Crystal & Symmetry & Case & Theory & Remark & Calculated band-gap energy [eV] & lab value \\
\hline
orthorhombic As$_4$MgNa$_2$Rb$_2$Zn$_3$ & Fmm2 & under 3 GPa pressure & DSH & - & 1.38 & - \\
tetragonal MgSeSn$_4$Te$_4$ & I4mm & - & r2SCAN & doubtful: the gap is so narrow that the bands may be crossed or inverted & 0.11 & - \\
rhombohedral AlCdSSb & R3m & - & WC & - & 0.16 & - \\
hexagonal CaCdSn & P6$_3$mc & with the lattice vectors of SrCdSn & r2SCAN & - & 0.00 & - \\
trigonal Mo$_3$S$_2$Se$_4$ & P$\bar{3}$m1 & - & rev-vdW-DF2 & - & 0.00 & - \\
orthorhombic Ag$_3$La$_2$Pt$_4$Zn & C222 & -1% equibiaxial strain in (100) & HSE06 & - & 0.00 & - \\
tetragonal Al$_4$HfV$_2$ & I4/mmm & - & PBEsol & - & 0.00 & - \\
tetragonal Hf$_3$O$_8$Sn & I$\bar{4}$2m & - & HSE06 & - & 5.59 & - \\
Hf5Ru3 & P4/mmm & - & HSE06 & - & 0.00 & - \\
tetragonal LaOs$_2$Si$_2$ & I4/mmm & - & HSE06 & - & 0.00 & - \\
wolframite-type magnesium molybdate & P2/c & under 6 GPa pressure & DD-RSH-CAM & - & 5.12 & MgMoO4 (C2/m) at ambient pressure: band gap = 4.97 eV (single crystal, optical absorption edge) \\
Ru2Cu3 & I4/mmm & - & PBEsol & - & 0.00 & - \\
cubic BrCsO$_4$ & F$\bar{4}$3m & - & HSE06 & - & 5.72 & - \\
trigonal Mg$_2$S$_3$Sr & P$\bar{3}$m1 & with the lattice vectors of CaMg$_2$S$_3$ & HSE06 & - & 3.31 & - \\
orthorhombic AtCl$_2$Li$_3$ & Imm2 & -2.4% equibiaxial strain in (001) & LDA & - & 2.87 & - \\
tetragonal ordered Mg$_{0.2}$Zn$_{0.8}$Se & I$\bar{4}$m2 & -1.5% equibiaxial strain in (001) & LDA+U & - & 1.61 & - \\
monoclinic La$_3$S$_3$SeTe$_2$Tl$_3$ & Cm & - & evGW@r2SCAN & - & 3.20 & - \\
tetragonal GaRh$_2$Ta & P4/mmm & with the lattice vectors of VRh$_2$Ga & HISS & - & 0.00 & - \\
trigonal CaO$_3$Sr$_2$ & P$\bar{3}$m1 & - & M06 & - & 5.58 & - \\
orthorhombic Ge$_2$HfO$_8$Ti & Cmm2 & with the lattice vectors of HfSnGe$_2$O$_8$ & r2SCAN+rVV10 & - & 2.09 & - \\
orthorhombic ZnZr & Pnma & - & HSE12s & - & 0.00 & - \\
tetragonal ordered Ge$_{0.5}$Si$_{0.5}$C & P$\bar{4}$m2 & under 5 GPa pressure & HSE06 & - & 2.31 & - \\
tetragonal AlCuTe$_4$Zn$_2$ & I$\bar{4}$2m & - & HSE06 & - & 2.19 & - \\
tetragonal ordered Ta$_{0.5}$Nb$_{1.5}$Se & P4mm & +1.5% equibiaxial strain in (001) & LDA (VWN) & - & 0.00 & - \\
WNbSi2 & P4mm & - & AM05 & - & 0.00 & - \\
trigonal Al$_2$GaN$_3$ & P3m1 & (0001)-plane biaxial strain: +2%, cell clamped out of plane & MS-PBEl & - & 2.92 & Al2GaN3 (alloy, P63mc): band gap = 4.87 eV (film, optical transmittance and reflectance) \\
pyrite-type GeN$_2$ & Pa$\bar{3}$ & (001)-plane biaxial strain: +1.5%, cell clamped out of plane & PBEsol & - & 2.00 & - \\
trigonal C$_2$Na$_2$Pd & P$\bar{3}$m1 & ε_[0001] = -3.6%, uniaxial & HSE12s & - & 1.48 & unstrained C2Na2Pd (P-3m1): smallest direct gap = 2.09 eV (powder, diffuse reflectance) \\
monoclinic AlClS & C2/m & - & LDA & - & 3.60 & - \\
tetragonal La$_2$O$_2$PSbZn$_2$ & P4mm & ε_[100] = +1.5%, uniaxial & sX-LDA & - & 0.55 & - \\
cubic calcium hexafluoroplumbate(IV) & Fm$\bar{3}$m & under 6 GPa pressure & HISS & doubtful: the k-points may have missed a band edge, or a crossing of bands & 7.56 & - \\
rhombohedral CaO$_6$Sb$_2$Sn & R3 & shear strain of +1.5% between the [1$\bar{1}$00] and [0001] directions & r2SCANh & - & 4.25 & - \\